According to DFT-PBE, Cd₂Hg₂MgZn₃Se₈ (space group Cm, no. 8) has a density of 5.653 g cm⁻³, an avg. NN distance r_NN of 2.548 Å, a lattice parameter a of 12.07 Å, a b of 8.482 Å, a c-axis length of 8.480 Å and a conventional unit-cell parameter β of 90.00 °.
According to DFT-PBE, a 2D form of WS₂ has a VBM depth below vacuum of 5.57 eV.
At the DFT-PBE level, InGaSc₂O₆ (space group R3, no. 146) (remark: doubtful: it includes the strain energy of another functional's geometry) shows a formation enthalpy of -2.54 eV per atom.
According to DFT-PBE, a (11-20) slab of Ba₂ScTaS₆ (space group R-3, no. 148) (7.1 Å thick film) has an electron affinity (EA) of 4.41 eV.
According to DFT-r2SCAN, a neutral cesium monovacancy (V_Cs) in CsCd₄As₃ (space group R-3m, no. 166) (32-atom supercell) has an average outward relaxation of the first-neighbor shell around the defect of -0.015 Å and a greatest distance moved by any host atom of 0.057 Å.
According to DFT-PBEsol, Si₃GeO₈ (space group P1, no. 1) has a mean electronic dielectric constant ε_∞ of 2.143 and an orientationally averaged refractive index in the long-wavelength limit of 1.464.
According to DFT-PBE, a (11-20) slab of Ag₂In (space group R3m, no. 160) (4.5 Å thick film) has an E_surf of 0.63 J/m2.
According to DFT-r2SCAN, MnZn2Te3 (space group Cm) has a largest single-site spin moment (m_max) of 4.343 Bohr magnetons.
At the DFT-PBE level, a (11-20) slab of HfSiC₂ (space group P3m1, no. 156) (8.3 Å thick film) shows an avg. NN distance r_NN of 1.960 Å, a slab thickness between the outermost nuclei of 7.182 Å and a shortest interatomic contact of 1.787 Å.
According to DFT (LDA), a substitutional silicon impurity at the gallium site (Si_Ga) in zinc-blende GaN (space group F-43m, no. 216) (1 out of 16) (remark: doubtful: it includes the strain energy of another functional's geometry) has a substitution energy of 0.03 eV.
At the rev-vdW-DF2 level, a (100) slab of WMoN₂ (space group Imm2, no. 44) (8.6 Å thick film) shows a work function φ of 4.67 eV.
According to DFT-PBEsol, Sb substituting for Cd in a sheet of CdCl2 (8.33% Sb) has an electron affinity (EA) of 3.91 eV.
According to DFT-PBEsol, MgZn2-type ZrRu₂ has a formation enthalpy of -0.36 eV per atom.
At the DFT-PBE level, a (010) slab of β-ZrSi (space group Cmcm, no. 63) (5.0 Å thick film) shows a density of states within about 0.2 eV of the Fermi energy of 0.531 states/eV per atom.
According to r2SCAN+rVV10, a neutral tellurium monovacancy (V_Te) (3-fold site) in GeSb₂S₂Te₂ (space group R3m, no. 160) (28-atom supercell) has a calculated largest E_g near the Fermi energy of 0.384 eV and a calculated gap between the highest occupied and lowest unoccupied levels of 0.384 eV.
According to optB88-vdW, a (100) slab of Ni₂GeSi (space group Pmn2₁, no. 31) (8.5 Å thick film) has a density of states within about 0.2 eV of the Fermi energy of 0.478 states/eV per atom.
At the DFT-PBEsol level, a substitutional tantalum impurity at the niobium site (Ta_Nb) in NbVN₂ (space group P-6m2, no. 187) (doped with 25% tantalum) shows a density of states within about 0.4 eV of the Fermi energy of 0.205 states/eV per atom.
At the DFT-r2SCAN level, a substitutional yttrium impurity at the scandium site (Y_Sc) in half-Heusler ScAuSn (space group F-43m, no. 216) (doped with 12.5% yttrium) shows a lattice parameter a of 6.495 Å, an average distance from the dopant site to its 4 nearest neighbors of 2.870 Å and a per-atom volume change ΔV/V_0 of 1.432 %.
According to DFT-PBEsol, a (11-20) slab of CoAg₂Sn₂ (space group P-6m2, no. 187) (6.6 Å thick film) has a work function φ of 4.51 eV.
According to optB86b-vdW, a (11-20) slab of WSiC₂ (space group P3m1, no. 156) (9.3 Å thick film) has a density of states within about 0.2 eV of the Fermi energy of 0.348 states/eV per atom.
At the SevenNet-l3i5 (machine-learned potential) level, MoPt₂ (space group Immm, no. 71) shows a volume per atom of 15.5 Å³/atom. In the lab, it shows a volume of 15.06 Å³/atom (diffraction).
At the HSE06@PBE level, a (11-20) film of MgZnSe2 (about 8 Å thick, with Te for the outermost Se) shows an electron affinity (EA) of 3.26 eV.
At the MACE-MPA-0 (machine-learned potential) level, a neutral In vacancy in InAlAsSb (space group P3m1) (36-atom cell, from the pure elements) shows a formation enthalpy of 1.68 eV.
According to PBE+D3(BJ), a substitutional arsenic impurity at the selenium site (As_Se) (site 2 of 2) in Al₄TeSe₂S (space group P3m1, no. 156) (1 out of 8) (remark: doubtful) has a total magnetization of the cell of 0.182 Bohr magnetons and a largest single-site spin moment (m_max) of 0.021 Bohr magnetons.